Computed values

## Al12PbSn in P4/mmm, at 6 GPa
DFT-PBE results
lattice parameter a: 5.905 Å
lattice parameter c: 11.81 Å
calculated density: 2.619 g/cm^3
average nearest-neighbor distance ⟨d$_{NN}$⟩: 2.608 Å
⟨d$_{NN}$⟩ (Al site, 5-fold coordination): 2.492 Å

## S5 Ta1 V1 in I4mm, at 4 GPa
DFT-PBEsol results
dilatation ΔV/V: -7.315 %

## Ge2 Hf1 Si2 Zr1 in C2, -2.25% uniaxial strain along [001], other dimensions held
PET-MAD-S 1.6 (machine-learned potential) results
strain energy E$_{s}$: 7.307 meV per atom
tension-positive uniaxial stress: -6.304 GPa

## Fe2PtCo in Pmm2
DFT-r2SCAN results
magnetic moment per atom: 1.99 μB/atom

## Zn4InGaO7 in P63/mmc
DFT (LDA) results
calculated lowest direct bandgap: 0.803 eV

## CaF2-type NiSi$_{2}$, at 3 GPa
GFN1-xTB (tight binding) results
cell volume per atom: 14.5 Å^3/atom
measured: NiSi2 (Fm-3m) at ambient pressure: volume 13.17 Å³/atom (diffraction)

## HfTiNbN3 in I4mm
DFT-r2SCAN results
N(E) within ~0.4 eV of E$_{F}$: 0.387 states/eV per atom

## Al1 O3 Sc1 in R32
DFT-HSE06 results
calculated lowest direct bandgap: 6.389 eV

## Cu1 Fe1 Mg1 Mo1 in P4mm, on the lattice of MoFeCuIn
DFT-PBEsol results
average nearest-neighbor distance ⟨d$_{NN}$⟩: 2.517 Å
⟨d$_{NN}$⟩ (Mg site, 14-fold coordination): 2.951 Å

## Mn1 Te1 in P6$_{3}$/mmc, +2% uniaxial strain along [11-20]
HSEsol results
remark: not the ground state
max. atomic spin moment m$_{s}$: 4.268 μB
measured: Mn1 Te1 (P63/mmc): ordered moment 4.62 μB (for Mn, at 2 K, by neutron diffraction, on a single crystal)

## Hf1 O6 Pb2 Sn1 in P4/mmm, at 15 GPa
DFT-r2SCAN results
calculated lowest direct bandgap: 3.068 eV

## C15 ZrMo$_{2}$
PET-OMAD-S (machine-learned potential) results
cell volume per atom: 17.8 Å^3/atom
measured: volume 18.20 Å³/atom (diffraction)

## Ga1 Te1, 2D form
DFT-PBEsol results
ionization energy: 5.36 eV

## C1 In2 Mn6 N1 in P4/mmm, -0.5% biaxial strain in the (001) plane
DFT-PBEsol results
cell volume per atom: 11.2 Å^3/atom

## Cr3FeSi4 in R3, +1.2% biaxial strain in the (0001) plane
DFT-PBE results
lattice strain perpendicular to the (0001) planes: -0.795 %

## rhombohedral Sb in R$\bar{3}$m, +2.25% biaxial strain in the (11-20) plane, other dimensions held
DFT-PBEsol results
remark: doubtful: the k-mesh, or the interpolation on it, may be too coarse
N(E) within ~0.2 eV of E$_{F}$: 0.066 states/eV per atom

## In3Ga2AlSb6 in P3m1, P3m1 order with 25% unlike pairs
HSEsol results
remark: doubtful: it includes the strain energy of another functional's geometry
total energy with respect to the P3m1 configuration with 0% unlike-atom pairs: 1.702 meV per atom

## Cd1 Mg3 O6 Zn2 in P3m1
AM05 results
calculated energy gap: 0.87 eV

## K3BaSe2I in P4/mmm
DFT-PBEsol results
calculated lowest direct bandgap: 1.018 eV

## wurtzite InN in P6$_{3}$mc, -1.2% biaxial strain in the (0001) plane
DFT-PBEsol results
cell volume per atom: 15.2 Å^3/atom
measured: unstrained InN (P63mc): volume 15.39 Å³/atom (diffraction)

## Zn2Hg6SeSTe6 in R3m
Stillinger-Weber (force field) results
cell volume per atom: 30.4 Å^3/atom

## Al1 As1 Ga1 N1 in Pmm2
DFT-PBEsol results
calculated density: 4.803 g/cm^3
average nearest-neighbor distance ⟨d$_{NN}$⟩: 2.092 Å
lattice parameter a: 3.484 Å
b lattice parameter: 3.632 Å
lattice parameter c: 5.071 Å
⟨d$_{NN}$⟩ (As site, 4-fold coordination): 2.382 Å

## Nb1 O6 Sr2 Zr1 in P4/mmm
DFT-PBEsol results
formation energy from the elements: -3.15 eV atom⁻¹

## Al1 As5 Ga6 P2 in Cm, +1% uniaxial strain along [100]
DFT-PBEsol results
cell volume per atom: 22.4 Å^3/atom

## Al3 Ga1 in C2/m, +3% biaxial strain in the (001) plane
DFT-PBE results
lattice parameter a: 9.918 Å
b lattice parameter: 3.024 Å
lattice parameter c: 4.797 Å
calculated density: 3.550 g/cm^3
average nearest-neighbor distance ⟨d$_{NN}$⟩: 2.831 Å
smallest first-neighbour distance of aluminum: 2.826 Å

## Ca1 F3 Tl1 in Pm$\bar{3}$m
DFT-r2SCAN results
calculated density: 5.674 g/cm^3
average nearest-neighbor distance ⟨d$_{NN}$⟩: 2.410 Å
lattice parameter a: 4.452 Å
⟨d$_{NN}$⟩ (Tl site, 12-fold coordination): 3.148 Å

## C2 In1 Nb1 in P6$_{3}$mc, -1.2% biaxial strain in the (11-20) plane
PET-OMat-S (machine-learned potential) results
strain energy E$_{s}$: 2.595 meV per atom
average in-plane stress (tensile positive): -2.230 GPa

## Ga1 Sb2 Sc1 in P3m1
PET-OMAD-S (machine-learned potential) results
formation energy from the elements: -0.20 eV atom⁻¹

## Al1 Lu2 Ni1 O6 in P4/mmm, at 4.5 GPa
DFT-PBE results
N(E) within ~0.2 eV of E$_{F}$: 0.093 states/eV per atom
spin polarization P close to the Fermi level: 2.09 %

## Nb1 O8 Ti3 in Pmm2
DFT-PBEsol results
cell volume per atom: 17.3 Å^3/atom

## otavite (CdCO$_{3}$) in R$\bar{3}$c, +3% biaxial strain in the (0001) plane
rVV10 results
calculated energy gap: 2.27 eV

## γ′-NiFe$_{3}$N
optB88-vdW results
magnetic moment per atom: 1.55 μB/atom
measured: saturation moment per atom 1.44 μB